Simulation summary

PBE+D3(BJ) predicts that a (110) slab of rubidium bromide in Pm-3m, cubic (11.2 Å slab) has an ionization potential (IP) of 5.2 eV.
PBE gives a (100) slab of C54 titanium disilicide in Fddd, orthorhombic (3.6 Å slab) a density of states N(E) averaged over approximately EF ± 0.2 eV of 0.616 states/eV per atom.
MACE-MPA-0 (machine-learned potential) predicts that ZrWN2 in P-6 has a second-order elastic constant C44 of 87.61 GPa, a Poisson's ratio (Voigt–Reuss–Hill average) of 0.395, a polycrystalline P-wave velocity of 5.467 km s⁻¹, a transverse wave speed cT in a polycrystalline solid of 2.275 km s⁻¹ and a Debye temperature from elastic wave velocities of 338.5 K.
PBEsol gives SnPbCs₂Br₆ in Fm-3m, cubic a mean atomic volume of 39 A^3/atom.
LDA gives TaPbPCl in P3m1 (remark: doubtful: it includes the strain energy of another functional's geometry) a formation energy per atom of -0.7 eV/atom.
r2SCAN+rVV10 gives GeSb₂STe₃ in R3m, rhombohedral (remark: doubtful: it includes the strain energy of another functional's geometry) a formation energy per atom of -0.1 eV/atom.
LDA gives the neutral point defect V_P (next to 3 Mo and 3 W) in Mo₂WTaP₄ in Cm, monoclinic (24-atom supercell, referenced to the pure elements) (remark: doubtful: it includes the strain energy of another functional's geometry) a defect formation enthalpy ΔHf of 3.9 eV.
PBEsol predicts that a film with its surfaces parallel to the (11-20) planes of ordered Cd₀.₅Zn₀.₅S (~8 Å thick, indexed on the ordered crystal's axes, outermost S replaced by Se) has an ionization potential (IP) of 6.0 eV.
r2SCAN+D3(BJ)-ATM predicts that an ultrathin sheet of antimony selenide in Pnma, orthorhombic (1 monolayer) has an electron affinity of 4.3 eV. In experiments on Sb2Se3 (Pnma), the electron affinity is 4.15 eV.
PBE predicts that a (100) slab of WTaGe₂Si₂ in C2/m, monoclinic (8.2 Å slab) has a mean nearest-neighbour (NN) spacing of 2.613 Å, a vertical distance between the film's topmost and bottommost nuclei of 6.947 Å and a separation of the closest pair of atoms of 2.533 Å.
RPBE predicts that Cd₂MgTe₃ in P3m1, trigonal has a calculated energy band gap of 1.1 eV.
rev-vdW-DF2 predicts that an ultrathin sheet of α-germanium monosulfide (2 ML) has an ionization potential (IP) of 5.1 eV. Experiment gives GeS (orthorhombic (GeS-type, Pnma)) an ionisation energy of 5.7 eV (photoemission).
PBEsol gives the neutral point defect V_P in dicobalt phosphide in I4/mmm, tetragonal (biaxially strained by +1.5% in the (001) plane, cell of 24 atoms) a net spin magnetization integrated over the cell of 3.322 Bohr magnetons and a maximum local spin moment of 0.397 Bohr magnetons.
PBE+D3(BJ) gives a (010) slab of ordered Sn₀.₅Si₀.₅O₂ in Cmmm, orthorhombic (6.4 Å slab) an electron affinity of 5.8 eV.
PET-OMat-S (machine-learned potential) predicts that Sn₂SiGe₃ in Cm, monoclinic has a G_Hill of 34.07 GPa, a modulus of elasticity (Hill average) of 83.56 GPa, a Poisson's ratio (Voigt–Reuss–Hill average) of 0.226, a Vickers hardness (empirical model) of 5.145 GPa, a polycrystalline P-wave velocity of 4.418 km s⁻¹ and a transverse wave speed cT in a polycrystalline solid of 2.628 km s⁻¹.
r2SCAN+D3(BJ) gives a sheet of Hf2ZrTiS8 in P2/m (2 layers) a mean nearest-neighbour (NN) spacing of 2.496 Å, a geometric thickness (center to center of the outermost atoms) of 8.800 Å and an average interlayer spacing of 5.845 Å.
SevenNet-l3i5 (machine-learned potential) gives the neutral point defect Te_Ge (site 1 of 2) in ScGe₂SbTe₅ in P3m1, trigonal (36-atom supercell, referenced to the pure elements) (remark: doubtful: it includes the strain energy of another functional's geometry) a defect formation enthalpy ΔHf of 0.7 eV.
PBEsol predicts that a (100) slab of BiSrBa in I4/mmm, tetragonal (5.1 Å slab) has a workfunction of 2.2 eV.
PW91 gives the point defect Zn_Co in FeSi-type cobalt monosilicide (1 in every 16 substituted) (remark: doubtful: the moment doesn't fit the electron count, so bands are partly filled on this k-mesh) a net spin magnetization integrated over the cell of 0.509 Bohr magnetons and a maximum local spin moment of 0.047 Bohr magnetons.
r2SCAN predicts that the (11-20) surface of In2GaAs3 in P3m1 (10.7 Å film) has a surface energy per unit area of 0.6 J/m².
PBE predicts that Al₃In₃P₂Sb₄ in P3m1, trigonal (remark: doubtful) has a second-order elastic constant C44 of 22.82 GPa, a Poisson's ratio (Voigt–Reuss–Hill average) of 0.324 and a Vickers hardness (empirical model) of 2.903 GPa.
PBEsol predicts that a (11-20) slab of Bh PtCo in P-6m2, hexagonal (5.4 Å slab) has a surface energy per unit area of 2.4 J/m².
r2SCAN predicts that V2Pt5NiSi8 in Pm has a density of states N(E) averaged over approximately EF ± 0.4 eV of 0.318 states/eV per atom, a degree of spin polarisation around EF of -13.66 % and a maximum local spin moment of 1.518 Bohr magnetons.
r2SCAN gives a (10-10) slab of lithium-intercalated graphite (LiC₆) (14.9 Å slab) a workfunction of 5.6 eV.